First-principles data

Calculations on Sc2TeS (No. 166) with r²SCAN+rVV10 yield a theoretical density of 4.92 g/cm3, an E_coh of 5.24 eV atom⁻¹ and a DOS at EF of 0.389 per eV per atom. Calculations on chalcopyrite BeSnAs2 (I-42d) with HSE06 yield a hole Fermi surface complexity factor (HSE06) of 0.9, a mh* in the lightest direction (HSE06) of 0.30 m_e, a HSE06 hole effective mass along the heaviest direction of 0.39 m_e, a HSE06 minimum direct VB1–VB2 splitting near the VBM of 0.07 eV, an assured hole complexity factor calculated with the HSE06 hybrid functional of 0.9 and an assured hole DOS mass mdh calculated with the HSE06 hybrid functional of 0.29 m_e. With r²SCAN+rVV10, we obtain for Cs2GeSe3(11-1) surface (No. 12) an ionisation energy of 4.4 eV. Calculations on AgMg2InSe4 (Pmn21) with r2SCAN yield a theoretical density of 4.48 g/cm3, an E_hull (compound itself excluded from the hull) of 7 meV/atom and an E_coh of 3.35 eV atom⁻¹. Experimentally, ZnInGaO4 (R-3m) has a band gap of 3.27 eV (powder, optical gap) and a band gap of 3.5 eV (single crystal). With HSE06, we obtain for ZnInGaO4 (R3m) a computed smallest valence-to-conduction band separation at the same k-point of 3.05 eV and a computed SOC-corrected band gap of 3.04 eV. Experimentally, Ni4Nb2O9 (Pbcn) has a volume of 10.57 Å³/atom (diffraction). With r²SCAN+U+rVV10, we obtain for II-Ni4Nb2O9 a V/N of 10 A^3/atom. With r²SCAN+U+rVV10, we obtain for the (012) surface of Pb5Hf5O14 (P1) (remark: may be polar) a specific surface energy of 1.1 J/m^2. Calculations on TlAgCdTe3 (No. 8) with HSE06 yield a computed Eg of 0.3 eV. Calculations on Zn3BeTe4 (No. 215) with QSGW with the vertex yield a quasiparticle band gap from QSGW including vertex corrections of 3.20 eV and a minimum direct band gap from QSGW with vertex corrections of 3.20 eV. Calculations on BaTi2Nb2O6 (P4/mmm) with HSE06 yield a theoretical density of 6.28 g/cm3 and an E_hull (compound itself excluded from the hull) of 39 meV/atom. Calculations on a Ni substitutional on In (NiIn) in In6MoO12 (No. 148) with the study of a defect in HSE06 (with r²SCAN's lattice and size correction) yield a depth of the defect donor level from the conduction band edge (HSE06 hybrid functional) of 2.51 eV, a HSE06 defect acceptor level above the VBM of 1.44 eV and a depth of the deepest CTL from the closest band edge (HSE06 hybrid functional) of 1.44 eV. With r²SCAN+U+rVV10, we obtain for BaSrNiWO6 (No. 216) a theoretical density of 7.40 g/cm3 and an E_hull (compound itself excluded from the hull) of 11 meV/atom. With a learned potential (on structures that it relaxed and DFT didn't), we obtain for Sc3VO6 (Ia-3) (ion: H, by: interstitial, directions: 3) a MLIP hydrogen interstitial migration energy for three-dimensional diffusion of 0.932 eV. With the study of doping limits (r²SCAN, against HSE06's band edges), we obtain for antifluorite Mg2Si an E_CBM − E_pin for n-type doping of -0.67 eV and a p-type dopability limit above the valence band edge of -0.31 eV. Calculations on K2HgGeS4 (I-42m) with HSE06 yield a computed smallest valence-to-conduction band separation at the same k-point of 3.31 eV and a computed SOC-corrected band gap of 3.25 eV. Calculations on BaZnP2O7 (P-1) with G0W0 from r²SCAN, before the exciton yield a computed G0W0 band gap without excitonic effects of 7.952 eV. Calculations on a Si substitutional on P (SiP) in Cu2P7 (No. 12) with the study of a defect (r²SCAN, against HSE06's band edges) yield a defect formation energy E_f (EF at midgap, most favorable chemical potentials) of 0.86 eV. With r²SCAN+rVV10, we obtain for a neutral missing Mo atom (VMo) in Li2Mo3S4 (No. 1) (μ_Mo at the Mo-rich limit) an E_f of 2.5 eV. Calculations on LaGeBi (No. 63) with r²SCAN+rVV10 yield a V/N of 28 A^3/atom. With r²SCAN+U, we obtain for Cu23MnO24 (No. 2) a modulus of rigidity of 25 GPa and a Young modulus of 71 GPa. Calculations on LaPd5Sn3 (No. 63) with r2SCAN yield a net magnetic moment μ of 0.0 Bohr magnetons per atom. With r2SCAN, we obtain for TmLuOs (No. 62) a V/N of 22 A^3/atom. Calculations on SrSnGeO5 (No. 2) with G0W0 from r²SCAN (with r²SCAN's spin-orbit coupling added) yield a computed lowest direct G₀W₀ quasiparticle gap including SOC of 5.17 eV and a computed G₀W₀+SOC gap difference Eg(direct) − Eg(fundamental) of 0.06 eV. With r2SCAN, we obtain for Ti2NbGa(110) surface (No. 63) a specific surface energy of 2.0 J/m^2.